Calculated properties

When AlN (P63mc) is measured, the band gap is 6.0 eV (hexagonal). evGW0 gives AlN a calculated E_gap of 6.61 eV.

r²SCAN+rVV10 predicts that Cu2MgGeSe4 [I-4] has a calculated E_gap of 0.54 eV.

In the lab, BaS2 (C2/c) shows a band gap of 2.7 eV (film, 295 K, optical transmission). HSEsol gives BaS2 [Cmce] a calculated E_gap of 2.90 eV.

r²SCAN+rVV10 predicts that GeIn2Te [P-4m2] (spin-unpolarized) has a calculated E_gap of 0.23 eV.

DFT (r2SCAN) gives Co3IrS8Zn2 [R-3m] a calculated E_gap of 0.82 eV.

hybrid DFT (HSE06) gives GaLa2Si [P21/m] a calculated E_gap of 0.00 eV.

r²SCANh predicts that CrRuO4 [Cmmm] has a calculated E_gap of 0.00 eV.

hybrid DFT (HSE06) gives AsRaRb [P63/mmc] a calculated E_gap of 0.90 eV.

DFT (r2SCAN) gives CoInPd14Th4 [C2/m] a calculated E_gap of 0.00 eV.

DFT (r2SCAN) gives In2Mg4O7 [P-1] a calculated E_gap of 2.71 eV.

DFT (r2SCAN) predicts that IrMn2Pd4Zn5 [P4/mmm] has a calculated E_gap of 0.00 eV.

DFT (r2SCAN) gives Ba4O12Tc3 [R-3m] a calculated E_gap of 0.32 eV.

r²SCAN+U+rVV10 predicts that F4SnV [Pna21] has a calculated E_gap of 0.68 eV.

DFT (r2SCAN) gives Cu2O6RhTi [Cccm] a calculated E_gap of 0.00 eV.

r²SCAN+rVV10 predicts that GaLa2Sb3 [Pnma] (spin-unpolarized) has a calculated E_gap of 0.00 eV.

hybrid DFT (HSE06) predicts that α-O8P2Sr3 [R-3m] has a calculated E_gap of 7.44 eV.

hybrid DFT (HSE06) gives Mn2PN3 [Cmc21] a calculated E_gap of 3.56 eV.

hybrid DFT (HSE06) gives CrNaTe2 [P-3m1] a calculated E_gap of 0.83 eV.

DFT (r2SCAN) gives Ag3Al2La3 [P4/mmm] a calculated E_gap of 0.00 eV.

In experiments on AgAlO2 (R-3m), the band gap is 3.2 eV (3-layer polytype, powder, diffuse reflectance). hybrid DFT (HSE06) gives delafossite AgAlO2 [R-3m] a calculated E_gap of 2.80 eV.

DD-r²SCANH with spin-orbit coupling predicts that LaMgGaTe4 [I222] has a calculated E_gap of 1.46 eV.

r²SCAN+rVV10 predicts that Al3LaTe6 [P2] has a calculated E_gap of 1.36 eV.

r²SCAN+rVV10 predicts that CuHfO5Sn [Cc] has a calculated E_gap of 0.59 eV.

DFT (r2SCAN) predicts that ZrSi6 [Pmma] has a calculated E_gap of 0.00 eV.

r²SCAN+rVV10 gives Cs4H2Te [Cmmm] a calculated E_gap of 2.26 eV.

DFT (r2SCAN) predicts that Y2AlO4 [I4/mmm] has a calculated E_gap of 0.00 eV.

r²SCAN+rVV10 predicts that Ag3Co3Sb4 [Pm] (spin-unpolarized) has a calculated E_gap of 0.00 eV.

DFT (r2SCAN) predicts that GaSi3N5 [Cm] has a calculated E_gap of 2.70 eV.

r²SCAN+rVV10 gives HfScSe5Y [C2/m] a calculated E_gap of 0.92 eV.

hybrid DFT (HSE06) predicts that B5C2 [C2] has a calculated E_gap of 3.92 eV.

hybrid DFT (HSE06) predicts that CuPd2Rb2S4 [Fmmm] has a calculated E_gap of 1.49 eV.

r²SCAN+rVV10 gives Pt3Sb5Ti [P21] a calculated E_gap of 0.17 eV.